| Crystal | Space group | Theory | Volume [Å³ per atom] | lab value |
|---|---|---|---|---|
| Bi4Rh | P4/nbm | r²SCAN+rVV10 | 26.9 | - |
| 2H-BaMnO3 | P63/mmc | r²SCAN+U | 13.7 | volume = 13.54 Å³/atom (diffraction) |
| Hf5InRu4 | P4/mmm | r²SCAN | 17.9 | - |
| Pb2TeSe | R-3m | r²SCAN+rVV10 | 31.4 | - |
| BaCu4F12 | Im-3m | r²SCAN | 13.8 | - |
| CaSn(AsO4)2 | C2/m | r²SCAN | 13.6 | - |
| Al2Mg2Sr | I4/mmm | r²SCAN | 25.8 | - |
| La5Mg4Zn4 | I4/m | r²SCAN | 26.4 | - |
| AlHgInTe4 | I-4 | r²SCAN+rVV10 | 33.4 | - |
| I6MgRb2Sr | R-3 | r²SCAN+rVV10 | 42.9 | - |
| Br5PaRb | C2/c | r²SCAN+rVV10 | 36.5 | - |
| IrSi3Y2 | Fmmm | r²SCAN | 19.4 | - |